First-principles data

We ran PET-OMat-S (machine-learned potential) on Ga2AlP3 (space group I-4m2) (-0.75% biaxial strain in the (001) plane) and found that its volume is 20.7 Å³/atom. We ran WC on K2SiCl6 (space group Fm-3m) (remark: without LO-TO splitting) and found that its highest zone-center phonon frequency is 429 cm-1. When MoCu2Ni (space group P4/mmm) (at the lattice parameters of MoRu2Ni) is calculated with r2SCAN+rVV10, the net magnetic moment is 0.81 μB/atom. We ran HSE06+D3 on Hf3S5Te (space group R3) and found that its calculated band gap is 1.44 eV. We ran DFT-PBEsol on ordered Sn0.2Ge0.8 (space group R3m) and found that its elastic constant C33 is 122.2 GPa, its elastic constant C44 is 33.54 GPa, its Poisson's ratio (Hill average) is 0.248, its Vickers hardness (empirical estimate) is 5.449 GPa, its longitudinal speed of sound in a polycrystal is 4.466 km/s and its transverse speed of sound in a polycrystal is 2.585 km/s. When Al2S2Te (space group I4_1md) is calculated with DFT-PBEsol, the bulk modulus is 28 GPa. We ran MACE-MPA-0+D3(BJ) (machine-learned potential) on Sb2S2Se (space group R3m) and found that its elastic constant C44 is 23.42 GPa and its Poisson's ratio (Hill average) is 0.309. When Cd2HgZn2Se5 (space group R3m) (on the lattice of Cd2HgZn2S5) is calculated with DFT-r2SCAN, the mean distance to the nearest neighbour is 2.428 Å and the mean distance from the Se site to its 4 nearest neighbours is 2.471 Å. When Zr3CN2 (space group P-3m1) (at the lattice parameters of Ti3CN2) is calculated with rSCAN, the density of states within about 0.2 eV of the Fermi level is 0.239 states/eV per atom. We ran DFT (LDA) on ordered KSe0.75S0.25 (space group P3m1) and found that its mean electron effective mass is 0.44 m_e. We ran MACE-MPA-0 (machine-learned potential) on Ti4SnPN2 (space group P-6m2) and found that its volume is 13.3 Å³/atom. We ran optB86b-vdW on Ag (space group Fm-3m) and found that its volume is 17.1 Å³/atom. Experiment gives it a volume of 17.05 Å³/atom (293 K, diffraction). We ran PET-OMAD-S (machine-learned potential) on V3MoN4 (space group P-6m2) and found that its lowest optical phonon at the zone centre (negative if imaginary) is 267.0 cm⁻¹. When SnSi2Ge3 (space group Cm) (under biaxial strain of -1% in the (001) plane) is calculated with DFT-PBEsol, the volume is 23.1 Å³/atom. We ran r2SCAN+D3(BJ)-ATM on ZnCd4S2Se3 (space group R3m) (remark: doubtful) and found that its mean electronic relative permittivity is 6.186 and its long-wavelength refractive index (mean over directions) is 2.487. We ran DFT (LDA) on Pb2Sn2Se2TeS (space group Cm) and found that its highest zone-centre vibration of the computed cell is 173.8 cm⁻¹. When MgLaRu2Ge2 (space group P4mm) is calculated with rMS-RPBEl, the formation energy is -0.57 eV/atom. When MgZn2O3 (space group Pmn2_1) is calculated with DFT-PBEsol (remark: without LO-TO splitting), the highest zone-center phonon frequency is 588 cm-1. We ran DFT-r2SCAN on Ba3SrHf2S8 (space group C2) and found that its static dielectric constant is 9.7. We ran r2SCAN+D3(BJ)-ATM on rhombohedral BiAlO3 (under biaxial strain of +2.4% in the (11-20) plane) (remark: without LO-TO splitting) and found that its highest zone-center phonon frequency is 730 cm-1. When LaNiO3 (space group Imma) (+0.75% shear deformation between [010] and [001]) is calculated with optB88-vdW, the density of states within about 0.2 eV of the Fermi level is 0.312 states/eV per atom. We ran PET-MAD-S 1.6 (machine-learned potential) on Na2CuBi (space group Cmcm) and found that its lowest optical phonon at the zone centre (negative if imaginary) is 38.00 cm⁻¹. We ran DFT-r2SCAN on CoNiAgIr (space group Pmm2) (-1% uniaxial strain along [010]) and found that its volume is 13.6 Å³/atom. We ran DFT-PBEsol on Nb5VCN5 (space group P3m1) and found that its phonon-limited resistivity at 300 K is 24.3 μΩ cm. When Sr2SBr2 (space group C2/m) is calculated with r2SCAN+D3(BJ), the calculated band gap is 4.03 eV. When MgHgTe2 (space group Pmn21) (at 1 GPa) is calculated with DFT (LDA), the calculated band gap is 0.46 eV. We ran DFT-PBEsol on Nb2CuSi2 (space group Immm) and found that its phonon-limited resistivity at 300 K is 23.8 μΩ cm. When AlBN2 (space group P3m1) (at 2 GPa) is calculated with DFT-PBEsol, the calculated band gap is 4.01 eV. When Ba2CuAuO4 (space group P4/mmm) (under biaxial strain of -3% in the (100) plane) is calculated with DFT-HSE06, the volume is 16.2 Å³/atom. We ran DFT-HSE06 on CsAgH3 (space group I4/mmm) and found that its elastic constant C13 is 7.23 GPa, its elastic constant C33 is 18.24 GPa, its elastic constant C44 is 8.38 GPa, its Poisson's ratio (Hill average) is 0.228, its longitudinal speed of sound in a polycrystal is 2.192 km/s and its transverse speed of sound in a polycrystal is 1.301 km/s. When Mg3ZnGa2Al3 (space group P-62m) is calculated with SevenNet-0 (machine-learned potential), the elastic constant C44 is 10.38 GPa, the Poisson's ratio (Hill average) is 0.399, the longitudinal speed of sound in a polycrystal is 4.635 km/s, the transverse speed of sound in a polycrystal is 1.899 km/s and the elastic Debye temperature is 241.9 K. We ran DFT-HSE06 on NiPd2In3 (space group P-3m1) (at the lattice parameters of Pd2PtIn3) and found that its density of states within about 0.2 eV of the Fermi level is 0.273 states/eV per atom.